Calculated properties

According to r²SCAN, half-Heusler YNiBi (space group F-43m) (-2% biaxial strain in the (001) plane) has a volume of 21.7 Å³/atom.
At the mBEEF level, cubic PuIn3 (space group Pm-3m, cubic) (remark: doubtful: it includes the strain energy of another functional's geometry) shows a formation energy of -0.43 eV/atom.
According to r²SCAN, rhombohedral CrFeCo4Al2 (space group R-3m, rhombohedral) has a net magnetic moment of 1.01 μB/atom.
At the LDA level, monoclinic Bi2SbS2 (space group C2/m, monoclinic) (remark: doubtful: it includes the strain energy of another functional's geometry) shows a formation energy of -0.24 eV/atom.
According to rSCAN, rhombohedral Al6N5As (space group R3, rhombohedral) (-0.5% biaxial strain in the (0001) plane) has a hole mass (harmonic mean over directions) of 0.859 m_e.
According to r2SCAN+rVV10, orthorhombic TaNb2VN4 (space group Pmm2, orthorhombic) (+3% biaxial strain in the (001) plane, other dimensions held) has an energy relative to the unstrained cell of 46.81 meV/atom and a mean in-plane stress, positive in tension of 22.71 GPa.
At the LDA level, CaPbMo2O8 (space group I-4) shows a hole mass (harmonic mean over directions) of 1.990 m_e.
According to MACE-MPA-0 (machine-learned potential), orthorhombic Mg2Ni2Al (space group Immm, orthorhombic) has a bulk modulus of 81 GPa.
According to PBEsol+D3(BJ), monoclinic In2Si2S5O (space group Cm, monoclinic) has a calculated smallest direct gap of 1.252 eV.
At the r²SCAN level, tetragonal Sr4SSe3 (space group P4/mmm, tetragonal) shows a formation energy of -2.39 eV/atom.
At the PET-OMat-S (machine-learned potential) level, a 2D sheet of GeBiSbTe4 shows a formation energy of -0.13 eV/atom.
Experimentally, Mn2CoGe (F-43m) has a saturation moment per atom of 0.7475 μB (polycrystal, 5 K, SQUID). According to PBEsol+SOC, inverse Heusler Mn2CoGe (remark: doubtful) has a net magnetic moment of 0.75 μB/atom.
According to GGA-PBEsol, orthorhombic Fe2Co4Si3Ge (space group Pmm2, orthorhombic) (+2% uniaxial strain along [001]) has a volume of 11.8 Å³/atom.
At the SCAN0 level, cubic Al2Ga2PAs3 (space group F-43m, cubic) shows a calculated smallest direct gap of 2.826 eV.
According to HSE06+D3(BJ), HfZr2VTe8 (space group P2/m) has a calculated band gap of 0.00 eV.
At the HSE06+D3(BJ) level, triclinic C6H2B2Cl2O4 (space group P-1, triclinic) (at 2 GPa) shows a mean electron effective mass of 1.45 m_e.
According to LAK, RbKHgSb (space group P-6m2) (remark: doubtful: it includes the strain energy of another functional's geometry) has a formation energy of -0.29 eV/atom.
According to WC, rhombohedral MgHg2ZnTe4 (space group R3m, rhombohedral) has a volume of 32.2 Å³/atom.
According to PET-OMat-S (machine-learned potential), monoclinic Ni2Ge2TeSe (space group P21, monoclinic) has a volume of 17.7 Å³/atom.
According to rev-vdW-DF2, monoclinic InAl3N4 (space group Pm, monoclinic) (+2% biaxial strain in the (001) plane) has a calculated band gap of 2.05 eV.
At the GGA-PBEsol level, tetragonal Cd5S2Se3 (space group I4/mmm, tetragonal) (-3.6% uniaxial strain along [001]) shows a density of states within about 0.2 eV of the Fermi level of 0.251 states/eV per atom, an energy relative to the unstrained cell of 11.03 meV/atom and a uniaxial stress, positive in tension of -4.679 GPa.
According to GGA-PBEsol, orthorhombic WCoNi6 (space group Fmmm, orthorhombic) has a density of states within about 0.2 eV of the Fermi level of 1.185 states/eV per atom, a spin polarisation near the Fermi level of -25.68 % and a largest spin moment on one atom of 0.821 μB.
At the GGA-PBEsol level, chalcopyrite lithium aluminum ditelluride shows a lowest optical phonon at the zone centre (negative if imaginary) of 45.38 cm⁻¹, a mean electronic relative permittivity of 6.302, a long-wavelength refractive index (mean over directions) of 2.510 and a birefringence (extraordinary less ordinary index) of 0.066.
According to PBEsol+DMFT, Cr2W5 (space group C2/m) (-2.4% biaxial strain in the (010) plane) has a largest lasting moment of a d shell in the paramagnet of 0.154 μB, a largest instantaneous moment of a d shell of 1.846 μB and a mass enhancement of the quasiparticles of 1.097.
At the DSH level, Pb6MoW3O18 (space group R3) shows a calculated band gap of 4.41 eV.
At the HSE level, TaRuPt4 (space group F-43m) shows a volume of 16.0 Å³/atom.
At the MACE-MPA-0+D3(BJ) (machine-learned potential) level, monoclinic InSbS (space group C2/m, monoclinic) shows a shear modulus (Hill average) of 10.48 GPa, a Young's modulus (Hill average) of 27.20 GPa and a Poisson's ratio (Hill average) of 0.297.
At the r²SCAN level, trigonal Cs2MoI3Br3 (space group P-3m1, trigonal) (-2% biaxial strain in the (0001) plane) shows a net magnetic moment of 0.22 μB/atom.
According to GGA-PBEsol, trigonal Ge3SeTe2 (space group P3m1, trigonal) has a shear modulus (Hill average) of 32.77 GPa, a Young's modulus (Hill average) of 79.30 GPa, an elastic constant C11 of 110.7 GPa, an elastic constant C12 of 21.54 GPa and an elastic constant C13 of 27.35 GPa.
According to HSE, Zn3SnHg2S6 (space group P1) has a calculated smallest direct gap of 1.990 eV.
At the r²SCAN level, tetragonal OsPt4Ni3 (space group I4/mmm, tetragonal) shows a density of states within about 0.2 eV of the Fermi level of 1.232 states/eV per atom, a spin polarisation near the Fermi level of -54.74 %, a shear modulus (Hill average) of 88.91 GPa, a Young's modulus (Hill average) of 238.5 GPa, an elastic constant C11 of 335.8 GPa and an elastic constant C12 of 209.2 GPa.
According to GGA-PBEsol, monoclinic SiO2 (silicon(IV) oxide) (space group Cc, monoclinic) (+1.5% biaxial strain in the (001) plane) (remark: doubtful) has a hole mass (harmonic mean over directions) of 2.501 m_e.